First-principles data

With rVV10, we obtain for Ti4ZrS5Se5 (P3m1) (remark: without LO-TO splitting) a highest-frequency Γ mode without LO–TO splitting of 342 cm⁻¹. With PET-MAD-S 1.6 (machine-learned potential), we obtain for Be3Cd5S8 (#160) (remark: without LO-TO splitting) a highest-frequency Γ mode without LO–TO splitting of 651 cm⁻¹. Calculations on SnGe5S2Te4 (Cm) with DFT (PBEsol) (remark: without LO-TO splitting) yield a highest-frequency Γ mode without LO–TO splitting of 203 cm⁻¹. With DFT (LDA), we obtain for TiPdPtGa (#216) (remark: without LO-TO splitting) a highest-frequency Γ mode without LO–TO splitting of 205 cm⁻¹. Calculations on trigonal Se (#152) (+4.5% biaxial strain in the (0001) plane) with r²SCAN+D3(BJ) (remark: without LO-TO splitting) yield a highest-frequency Γ mode without LO–TO splitting of 247 cm⁻¹. Experimentally, unstrained Se (trigonal, P3121) has a highest zone-centre phonon of 237 cm⁻¹ (A1 mode, Raman scattering). With DFT (PBEsol), we obtain for Ti2CrN (#166) (on the lattice of Zr2CrN) (remark: without LO-TO splitting) a highest-frequency Γ mode without LO–TO splitting of 476 cm⁻¹. Calculations on Na4ZnAs2 (#166) with DFT (PBEsol) (remark: without LO-TO splitting) yield a highest-frequency Γ mode without LO–TO splitting of 332 cm⁻¹. With PET-MAD-S 1.6+D3(BJ) (machine-learned potential), we obtain for Cd2Hg3Te5 (R3m) (remark: without LO-TO splitting) a highest-frequency Γ mode without LO–TO splitting of 156 cm⁻¹. With DFT (r2SCAN), we obtain for SnSe2 (#122) (on the lattice of GeSe2) (remark: without LO-TO splitting) a highest-frequency Γ mode without LO–TO splitting of 262 cm⁻¹. Calculations on SrCa3Te2S2 (Cmmm) (-0.75% biaxial strain in the (001) plane) with DFT (PBEsol) (remark: without LO-TO splitting) yield a highest-frequency Γ mode without LO–TO splitting of 267 cm⁻¹. Calculations on Li2AgSbS4 (I-42m) with DFT (r2SCAN) (remark: without LO-TO splitting) yield a highest-frequency Γ mode without LO–TO splitting of 380 cm⁻¹. With MACE-MPA-0 (machine-learned potential), we obtain for HfNb3 (#225) (remark: without LO-TO splitting) a highest-frequency Γ mode without LO–TO splitting of 171 cm⁻¹. Calculations on MgSnBr6 (#148) (-3% biaxial strain in the (0001) plane) with DFT (r2SCAN) (remark: without LO-TO splitting) yield a highest-frequency Γ mode without LO–TO splitting of 226 cm⁻¹. Calculations on BeScAlSe4 (#82) with PET-OMAD-S (machine-learned potential) (remark: without LO-TO splitting) yield a highest-frequency Γ mode without LO–TO splitting of 475 cm⁻¹. Calculations on InAgZn (P-6m2) with PET-MAD-S 1.6 (machine-learned potential) (remark: without LO-TO splitting) yield a highest-frequency Γ mode without LO–TO splitting of 165 cm⁻¹. Calculations on Ba2SiSe5 (#8) with SevenNet-l3i5 (machine-learned potential) (remark: without LO-TO splitting) yield a highest-frequency Γ mode without LO–TO splitting of 429 cm⁻¹. With DFT (PBEsol), we obtain for ordered Zn0.5Hg0.5O (#15) (-1.5% biaxial strain in the (001) plane) (remark: without LO-TO splitting) a highest-frequency Γ mode without LO–TO splitting of 613 cm⁻¹. Calculations on Sr2CP2BrI (Cm) with DFT (PBEsol) (remark: without LO-TO splitting) yield a highest-frequency Γ mode without LO–TO splitting of 1278 cm⁻¹. Calculations on Zr6Ga2Al (#189) with DFT (PBEsol) (remark: without LO-TO splitting) yield a highest-frequency Γ mode without LO–TO splitting of 363 cm⁻¹. Calculations on ordered In0.25Ga0.75Sb0.5As0.5 (#156) with DFT (PBEsol) (remark: without LO-TO splitting) yield a highest-frequency Γ mode without LO–TO splitting of 246 cm⁻¹. With DFT (PBEsol), we obtain for LiGeP2 (#122) (remark: without LO-TO splitting) a highest-frequency Γ mode without LO–TO splitting of 425 cm⁻¹. Calculations on Mg2SiO4 (P-3m1) (+0.5% biaxial strain in the (0001) plane) with DFT (PBEsol) (remark: without LO-TO splitting) yield a highest-frequency Γ mode without LO–TO splitting of 960 cm⁻¹. When unstrained Mg2SiO4 (spinel, Fd-3m) is measured, the highest zone-centre phonon is 837 cm⁻¹ (powder, micro-Raman). With PET-OMat-S (machine-learned potential), we obtain for TiNiPtAl (F-43m) (remark: without LO-TO splitting) a highest-frequency Γ mode without LO–TO splitting of 289 cm⁻¹. Calculations on ScZn2SbO6 (#146) with MACE-MPA-0 (machine-learned potential) (remark: without LO-TO splitting) yield a highest-frequency Γ mode without LO–TO splitting of 691 cm⁻¹. With PET-MAD-S 1.6 (machine-learned potential), we obtain for GeSSe (#24) (remark: without LO-TO splitting) a highest-frequency Γ mode without LO–TO splitting of 372 cm⁻¹. With DFT (PBEsol), we obtain for OsPt4 (#87) (remark: without LO-TO splitting) a highest-frequency Γ mode without LO–TO splitting of 186 cm⁻¹. Calculations on Ga2AlP2Bi (#119) with DFT (PBEsol) (remark: without LO-TO splitting) yield a highest-frequency Γ mode without LO–TO splitting of 404 cm⁻¹. Calculations on MgY2O4 (#64) with SevenNet-0 (machine-learned potential) (remark: without LO-TO splitting) yield a highest-frequency Γ mode without LO–TO splitting of 644 cm⁻¹. With PBEsol+D3, we obtain for ferroelectric NaNO2 (remark: without LO-TO splitting) a highest-frequency Γ mode without LO–TO splitting of 1321 cm⁻¹. Experimentally, it has a highest zone-centre phonon of 1327 cm⁻¹ (powder, Raman). Calculations on PdPt5Ag2 (#71) (-0.8% uniaxial strain along [001]) with DFT (PBEsol) (remark: without LO-TO splitting) yield a highest-frequency Γ mode without LO–TO splitting of 222 cm⁻¹. Calculations on ordered AlTlS0.5Se1.5 (#156) (-3% biaxial strain in the (0001) plane) with DFT (PBEsol) (remark: without LO-TO splitting) yield a highest-frequency Γ mode without LO–TO splitting of 404 cm⁻¹. Calculations on YCuSSe (#156) with DFT (PBEsol) (remark: without LO-TO splitting) yield a highest-frequency Γ mode without LO–TO splitting of 323 cm⁻¹.